{"compound": "tetragonal Sc4CoCu3(110) slab", "space_group": "P4/mmm", "system": "d_slab = 8.9 Å", "method": "HSE06", "remark": "doubtful", "electronic DOS in a window of about ±0.2 eV centered on the Fermi energy [states/eV per atom]": 0.525}
{"compound": "tetragonal Ni4Zn(110) slab", "space_group": "I4/m", "system": "d_slab = 7.8 Å", "method": "HSE06", "remark": "doubtful: the cells may be in different spin or electronic states, so their differences needn't come from the stated change", "electronic DOS in a window of about ±0.2 eV centered on the Fermi energy [states/eV per atom]": 0.272, "near-EF spin polarization [%]": 1.44, "highest spin moment of any atom [Bohr magnetons]": 0.922}
{"compound": "MgCuVO4", "space_group": "Cmcm", "system": "Ta substituting for V, 1 in 4", "method": "HSE06", "computed max. energy gap near EF [eV]": 2.675, "computed occupied-unoccupied gap [eV]": 2.675}
{"compound": "orthorhombic PbSn2S2Se(110) slab", "space_group": "Cmc2_1", "system": "d_slab = 17.0 Å", "method": "MS0", "remark": "doubtful: it includes the strain energy of another functional's geometry", "surface formation energy [J/m2]": 0.05}
{"compound": "cubic Ir7Ni", "space_group": "Fm-3m", "system": "Pt_Ni defect, 1 in every 4 substituted", "method": "r2SCAN", "remark": "doubtful", "M_tot per cell [Bohr magnetons]": 8.688, "highest spin moment of any atom [Bohr magnetons]": 1.112}
{"compound": "Zn5STe4", "space_group": "Imm2", "system": "(100) surface, 8.4 Å film", "method": "r2SCAN", "electron affinity (EA) [eV]": 3.20}
{"compound": "tetragonal LaPdGeP", "space_group": "P4/nmm", "system": "neutral V_La defect, supercell size: 32 atoms", "method": "BLYP", "electronic DOS in a window of about ±0.4 eV centered on the Fermi energy [states/eV per atom]": 0.519}
{"compound": "cubic Sr6ZrO8", "space_group": "Fm-3m", "method": "evGW0@PBEsol", "computed energy band gap [eV]": 5.61}
{"compound": "rhombohedral Sc6TaO12", "space_group": "R-3", "method": "PBEsol", "K0 [GPa]": 169}
{"compound": "orthorhombic BaMgAg", "space_group": "Pnma", "method": "MACE-MPA-0 (machine-learned potential)", "heat of formation [eV atom⁻¹]": -0.22}
{"compound": "Ru3Co", "space_group": "P63/mmc", "system": "(0001) surface, 6.2 Å film", "method": "r2SCAN", "workfunction [eV]": 5.10}
{"compound": "Fe3GeTe2", "space_group": "P63/mmc", "method": "r²SCAN+D3(BJ)", "lattice parameter a [Å]": 4.034, "lattice parameter c [Å]": 16.54, "observed": "a = 3.991, c = 16.396 Å (hexagonal layered, diffraction)"}